Formula & Space group & Case & measured & Method & Result \\
\hline
Ti3Tc3Co & Cmcm & - & - & r²SCAN & crystal density 8.22 g/cm³; energy relative to competing phases 40 meV atom⁻¹; cohesion energy 5.82 eV/atom; DOS at the Fermi level 0.54 per eV per atom \\
orthorhombic Ni4Bi7PO24 & Pmm2 & - & - & r²SCAN+U & ΔHf -1.12 eV/atom \\
orthorhombic Sr3SiO & Pnma & - & volume = 25.54 Å³/atom (diffraction) & r²SCAN & average volume per atom 25.7 A^3/atom \\
hexagonal Ba-La-Bi compound Ba3La2Bi3 & P6_3/mcm & (0001) face & - & r²SCAN & CH4 adsorption energy ΔE_ads in the molecular state from r2SCAN -0.14 eV \\
orthorhombic nickel manganese fluoride (NiMnF8) & Imm2 & - & - & r²SCAN+rVV10 & shear modulus 23 GPa; Young's modulus 60 GPa \\
Pb19SnO20 & P4 & - & - & r²SCAN & average volume per atom 21.2 A^3/atom \\
hexagonal hafnium nickel arsenide (HfNiAs) & P6_3/mmc & - & - & r²SCAN & crystal density 10.72 g/cm³; energy relative to competing phases 136 meV atom⁻¹; cohesion energy 5.39 eV/atom; DOS at the Fermi level 0.08 per eV per atom \\
monoclinic lanthanum copper telluride (La4Cu2Te3) & C2/m & - & - & r²SCAN & crystal density 6.57 g/cm³; energy relative to competing phases 14 meV atom⁻¹; cohesion energy 4.64 eV/atom; DOS at the Fermi level 0.56 per eV per atom \\
trigonal strontium magnesium beryllium arsenide (SrMgBe4As4) & P-3m1 & - & - & r²SCAN & average volume per atom 17.4 A^3/atom \\
La16In14SnRuO48 & P-1 & - & - & r²SCANh & theoretical bandgap energy 1.94 eV \\
orthorhombic nickel gold nitride (Ni3AuN) & Cmcm & - & - & r²SCAN & ΔHf 0.05 eV/atom \\
Hf5GaSb3 & P63/mcm & - & - & r²SCAN & surface energy of the most stable facet and termination 0.72 J/m²; work function ϕ of the energetically favoured termination of the easiest-to-form crystal face 4.16 eV \\
L12 Ir3Ta & - & - & - & r²SCAN & transport spin polarisation Pt (negative for minority spin) 0.00 %; smallest principal value of the plasma frequency tensor 5.45 eV; largest principal value of the plasma frequency tensor 5.45 eV; resistivity scaling figure of merit ρ0 × λ 13.7 10⁻¹⁶ Ω m²; resistivity–mean free path product along the most favorable axis 13.7 10⁻¹⁶ Ω m²; ρλ figure of merit along the least favorable axis 13.7 10⁻¹⁶ Ω m² \\
orthorhombic cesium magnesium aluminum hydride (CsMgAlH6) & Imma & - & - & HSE & theoretical bandgap energy 4.62 eV \\
rhombohedral rubidium yttrium oxide (RbYO2) & R-3m & - & - & r²SCAN & theoretical direct band gap 4.31 eV \\
hexagonal Y-Pt-In compound YPtIn & P-62m & - & - & r²SCAN & crystal density 10.18 g/cm³; energy relative to competing phases -72 meV atom⁻¹; cohesion energy 5.19 eV/atom; DOS at the Fermi level 0.81 per eV per atom \\